First-principles data

PtNbS$_2$Se$_2$ (P2/m, No. 10); PBE; DOS(E$_F$): 0.725 states/eV per atom
Ga$_2$SbBi (R3m, No. 160), using the Al$_2$SbBi cell parameters; PBEsol; DOS(E$_F$): 0.041 states/eV per atom
Mn$_7$CuC$_2$ (P4/mmm, No. 123); r2SCAN; DOS(E$_F$): 0.666 states/eV per atom; near-E$_F$ spin polarization: 36.14 %; max. atomic spin moment m$_s$: 3.692 μB
ordered Cs$_{0.2}$K$_{0.8}$ (C2/m, No. 12); LDA (remark: doubtful); DOS(E$_F$): 0.777 states/eV per atom
NiPdSi$_2$ (Pmn2$_1$, No. 31), (010)-plane biaxial strain: +2%; LAK; DOS(E$_F$): 0.275 states/eV per atom
CuPt-ordered In$_{0.5}$Ga$_{0.5}$Sb (R3m, No. 160); LDA (VWN); DOS(E$_F$): 0.018 states/eV per atom
InAgPdFe (F-43m, No. 216), under 2 GPa; PBEsol; DOS(E$_F$): 0.696 states/eV per atom; Fermi-surface average of v$_F$: 4.017 10⁵ m/s; near-E$_F$ spin polarization: -53.54 %; max. atomic spin moment m$_s$: 3.051 μB
Rh; PBE; DOS(E$_F$): 1.350 states/eV per atom; Fermi-surface average of v$_F$: 5.950 10⁵ m/s; Hill-averaged shear modulus G$_H$: 149.1 GPa; Hill-averaged Young's modulus: 374.0 GPa; elastic stiffness c11: 403.4 GPa; elastic stiffness c12: 178.1 GPa; vs observed: shear modulus 153 GPa, Young's modulus 380 GPa (fcc), C11 412.6 GPa (single crystal, 300 K), C12 193.5 GPa (single crystal, 300 K)